Calculated properties

With HSE06, we obtain for orthorhombic RaGe₂O₅ in Cmce a volume of 12.8 Å³ per atom.
Calculations on AgAu2In3O6 in C2/m with r²SCAN+rVV10 yield a volume of 14.6 Å³ per atom.
With r2SCAN, we obtain for rhombohedral Pd₆Te in R3̄m a volume of 15.9 Å³ per atom.
With r2SCAN, we obtain for cubic Be₅Os in F4̄3m a volume of 8.8 Å³ per atom.
With LDA, we obtain for tetragonal PtW₂ in P4/nmm a volume of 15.2 Å³ per atom.
Calculations on orthorhombic BeCsSiH₅ in Pnnm with r2SCAN yield a volume of 18.0 Å³ per atom.
Calculations on monoclinic Ni₃Zn₂O₈ in C2/m with r²SCAN+U yield a volume of 9.7 Å³ per atom.
With r2SCAN, we obtain for TiCoGe in Pnma a volume of 13.7 Å³ per atom.
Calculations on monoclinic vanadyl arsenate (VO(AsO₄)) in Cc with r²SCAN+rVV10 yield a volume of 12.1 Å³ per atom. In experiments on VO(AsO4) (P21/c), the volume is 11.92 Å³/atom (298 K, diffraction).
Calculations on Ce2BiO6 in I4/mmm with r²SCAN+rVV10 yield a volume of 13.3 Å³ per atom.
Calculations on orthorhombic PdK₂Te₂ in Immm with r²SCAN+rVV10 yield a volume of 32.0 Å³ per atom.
With LDA, we obtain for orthorhombic Pb₂YGe in Cmcm a volume of 25.1 Å³ per atom.
With r²SCAN+U, we obtain for Co3Sc2Si3O12 in Ia-3d a volume of 10.4 Å³ per atom.
Calculations on monoclinic MoTeF₁₂ in P2₁/m with r²SCAN+rVV10 yield a volume of 13.6 Å³ per atom.
Calculations on tetragonal AlGa₂Zr in I4/mmm with r2SCAN yield a volume of 17.1 Å³ per atom.
With r2SCAN, we obtain for orthorhombic In₂BiHoO₆ in Pmc2₁ a volume of 13.2 Å³ per atom.
Calculations on triclinic TiNi₂Si₂O₈ in P1̄ with r²SCAN+U yield a volume of 10.7 Å³ per atom.
With r²SCAN+rVV10, we obtain for orthorhombic cesium nitrate (CsNO₃) in Pnma a volume of 16.9 Å³ per atom. In the lab, CsNO3 (P31) shows a volume of 18.00 Å³/atom (diffraction).
With r2SCAN, we obtain for orthorhombic SnRhNa in Pnma a volume of 20.8 Å³ per atom.
With r2SCAN, we obtain for orthorhombic Os₂LaB₂ in Fddd a volume of 15.4 Å³ per atom.
Calculations on La2CrRuO6 in P21/c with r2SCAN yield a volume of 12.2 Å³ per atom.
With r2SCAN, we obtain for hexagonal In₃Y₂GdO₉ in P6₃cm a volume of 14.1 Å³ per atom.
With r2SCAN, we obtain for tetragonal Co₂AcSi₂ in P4/nmm a volume of 17.1 Å³ per atom.
With r2SCAN, we obtain for rhombohedral RhAl₄F₁₅ in R3̄ a volume of 10.8 Å³ per atom.